Calculated properties

| Crystal | Space group | observed | Functional | G-modulus [GPa] | Young's modulus (Y) [GPa] |
|---|---|---|---|---|---|
| Ir8Ta5Ti3Li3Si8 | R3m | - | r²SCAN | 96.8 | 251 |
| CdLaPSe | P3m1 | - | r2SCAN+rVV10 | 21 | 56 |
| V3Au2CuO12 | C2/c | - | r2SCAN+U | 14 | 34 |
| hexagonal tungsten monocarbide | P-6m2 | shear modulus = 304 GPa (polycrystal, ultrasonic velocities to 14 GPa), Young's modulus = 720 GPa (298 K) | r²SCAN | 297 | 715 |
| V2TeO7 | P212121 | - | r²SCAN | 13 | 30 |
| 2H-WSeS | P63mc | - | r2SCAN+rVV10 | 41 | 100 |
| YLaSe2F2 | R-3m | - | r2SCAN+rVV10 | 24 | 63 |
| TaPa | P4/nmm | - | r²SCAN | 36 | 100 |